First-principles data

[rVV10] trigonal Se, -2.25% biaxial strain in the (10-10) plane: energy relative to the unstrained structure = 4.664 meV atom⁻¹, mean in-plane stress σ_∥ (positive = tensile) = -1.226 GPa
[MACE-MPA-0 (machine-learned potential)] YLuO₂H₂ [P-4m2, tetragonal]: volume = 11.7 A^3/atom
[r²SCAN] Al₆P₅As [P3m1, trigonal], at 1.5 GPa: volume = 20.5 A^3/atom
[LAK] reidite (ZrSiO₄) [I4₁/a, tetragonal], at 5 GPa: volume = 9.9 A^3/atom [measured: ZrSiO4 (I41/a) at ambient pressure: volume 9.81 Å³/atom (diffraction)]
[HSE] rhombohedral Al₄C₃ [R-3m, rhombohedral], -1% uniaxial strain along [1-100]: calculated band gap = 2.06 eV [measured: unstrained Al4C3 (R-3m): band gap 2.3 eV (single crystal, optical absorption)]
[r2SCAN+rVV10] Nb₂NiSi₂ [P4/mbm, tetragonal]: volume = 14.2 A^3/atom
[GGA-PBEsol] YCoIrGe₂ [I-4m2, tetragonal]: elastic stiffness coefficient c33 = 253.8 GPa, elastic stiffness coefficient c44 = 83.31 GPa, Voigt-Reuss-Hill Poisson ratio ν_VRH = 0.281, speed of sound (longitudinal, polycrystalline) = 5.128 km s⁻¹, polycrystalline transverse sound velocity = 2.832 km s⁻¹, Debye temperature from elastic constants = 370.2 K
[PBE0-1/3] Mg₂NiO₃ [Immm, orthorhombic]: volume = 9.1 A^3/atom
[vdW-DF2] Pt₂NiZn [Cmmm, orthorhombic]: formation enthalpy = -0.29 eV atom⁻¹
[PET-OMAD-S (machine-learned potential)] ordered HgS₀.₈Te₀.₂ [I-4m2, tetragonal]: G_H = 13.21 GPa, VRH Young's modulus = 36.60 GPa, elastic stiffness coefficient c11 = 77.73 GPa, elastic stiffness coefficient c12 = 34.66 GPa, elastic stiffness coefficient c13 = 48.00 GPa, elastic stiffness coefficient c33 = 61.53 GPa
[MACE-MPA-0 (machine-learned potential)] ordered Mg₀.₅Hg₀.₅S [Cm, monoclinic]: formation enthalpy = -0.77 eV atom⁻¹
[M08-HX] Cd2Zn2Se3Te [Pm], +2.25% shear strain between [001] and [010]: calculated minimum direct band gap = 4.152 eV